Computed values

HfTi3O8 in Immm by GGA-PBE => largest O–ligand distance in the first coordination shell 2.080 Å
yttrium monoaluminate in Imma, No. 74 by LAK => hole conductivity effective mass (directional harmonic mean) 1.047 mₑ
ScGeSbTe₄ in I4̄m2, No. 119, +0.75% biaxial strain in the (001) plane by GGA-PBE => ε_⊥ (normal to the (001) plane) -0.117 %
molybdenum(IV) selenide, sheet by GGA-PBE (remark: without LO-TO splitting) => highest-frequency Γ mode without LO–TO splitting 343 cm⁻¹
Ti₃Ru₂Al₃ intermetallic in Pmm2, No. 25, -0.8% uniaxial strain along [100] by GGA-PBE => theoretical band gap 0.00 eV
Ga2BiSbSe3Te3, sheet by GGA-PBEsol (remark: doubtful) => ionisation energy 5.34 eV
sodium arsenide NaAs in P2₁2₁2₁, No. 19, at 1 GPa by TPSS => m_e* 0.31 mₑ
Fe₃Co₄Pt intermetallic in I4/mmm, No. 139 by EAM (force field) (remark: doubtful: it relaxed to a cell whose proportions differ from the given one's by over 8%; without LO-TO splitting) => highest-frequency Γ mode without LO–TO splitting 319 cm⁻¹
ScBiSb₂Te₆, sheet by GGA-PBEsol (remark: doubtful) => electron affinity χ 4.55 eV
NbWS₂Se₂ in P6̄m2, No. 187 by GGA-PBE (remark: doubtful: it includes the strain energy of another functional's geometry) => E_form -0.77 eV/atom
Nb₃CS₂ in P3̄m1, No. 164 by GGA-PBEsol => cell volume per atom 14.0 Å^3/atom
Zr₂Se₃S in Cm, No. 8, -0.5% biaxial strain in the (100) plane by PET-OMat-S+D3(BJ) (machine-learned potential) => strain energy 0.517 meV atom⁻¹, mean in-plane stress σ_∥ (positive = tensile) -0.694 GPa
Sb₂S₂Te in I4/mmm, No. 139 by GGA-PBE => E_form 0.01 eV/atom
Hg₂Mg₂SeSTe₂ in Pmm2, No. 25 by PET-OMAD-S (machine-learned potential) (remark: without LO-TO splitting) => highest-frequency Γ mode without LO–TO splitting 338 cm⁻¹
NaCl in P63/mmc, started as wurtzite by PBE+D2 => energy difference ΔE vs. the rock salt (B1) structure 88.93 meV atom⁻¹
Pt₃PdGe₂Si₂ in Pm, No. 6, at 2 GPa by r²SCAN => lattice parameter a 5.654 Å, lattice parameter b 3.612 Å, c 6.087 Å, mass density 11.93 g/cc, ⟨d_NN⟩ 2.441 Å, minimum first-shell distance around Si 2.394 Å
indium aluminum phosphide InAlP₂ in R3m, No. 160, at 8 GPa by GW (G0W0@PBE) => theoretical band gap 1.81 eV; vs measured: Al0.5In0.5P (alloy, F-43m): smallest direct gap = 2.61 eV (film, 6e+17 carriers per cm³, p-type cladding layer in laser structure, photoreflectance)
niobium subnitride in P3̄m1, No. 164 by LDA (remark: without LO-TO splitting) => highest-frequency Γ mode without LO–TO splitting 560 cm⁻¹
SiIn in P63mc by PBE+D3(BJ) => average DOS within approximately ±0.2 eV of the Fermi level 0.447 states/eV per atom, average Fermi velocity 8.148 10⁵ m/s
β-quartz silicon(IV) oxide, -1.2% biaxial strain in the (11-20) plane by PBE0@PBE => theoretical minimum direct band gap 8.477 eV; vs measured: unstrained SiO2 (P42/mnm): optical gap = 8.75 eV (single crystal, 290 K, optical absorption threshold)
magnesium zirconium silicide MgZr₁₁Si₈ in P4/m, No. 83, on the lattice of MgTi11Si8 by GGA-PBE => average DOS within approximately ±0.4 eV of the Fermi level 0.510 states/eV per atom
CdHgW2O8 in P2 by PET-OMAD-S (machine-learned potential) (remark: without LO-TO splitting) => highest-frequency Γ mode without LO–TO splitting 860 cm⁻¹
cobalt platinum nickel silicide Co₂PtNiSi₄ in Pm, No. 6 by MACE-MPA-0 (machine-learned potential) => E_form -0.57 eV/atom
TaCoAl10 in R-3, -2.4% biaxial strain in the (0001) plane by WC => average DOS within approximately ±0.4 eV of the Fermi level 0.355 states/eV per atom
copper gallium aluminum oxide Cu₂GaAlO₄ in P3̄m1, No. 164 by GGA-PBEsol => bulk modulus B 174 GPa
In7PAs6 in R3 by PBEsol+D3(BJ) (remark: doubtful: it includes the strain energy of another functional's geometry) => E_form -0.12 eV/atom
Zn6S5Te in P3m1 by AM05 (remark: doubtful: the gap is so narrow that the bands may be crossed or inverted) => theoretical minimum direct band gap 0.144 eV
Hg5Se4Te in I-4m2 by GGA-PBEsol => frequency of the lowest Γ-point optical mode (negative values denote imaginary frequencies) 15.26 cm⁻¹
InGa₂PBi₂ in I4̄m2, No. 119, +3% biaxial strain in the (001) plane by LDA => average DOS within approximately ±0.2 eV of the Fermi level 0.176 states/eV per atom
lead zirconate titanate 50/50 in P4/mmm, No. 123, at 5 GPa by PET-OMat-S (machine-learned potential) => cell volume per atom 13.2 Å^3/atom
Sn₂SbCl in P6̄m2, No. 187 by LDA => cell volume per atom 28.9 Å^3/atom
TiMoRu3Co3 in P4mm, at 6 GPa by WC => theoretical band gap 0.00 eV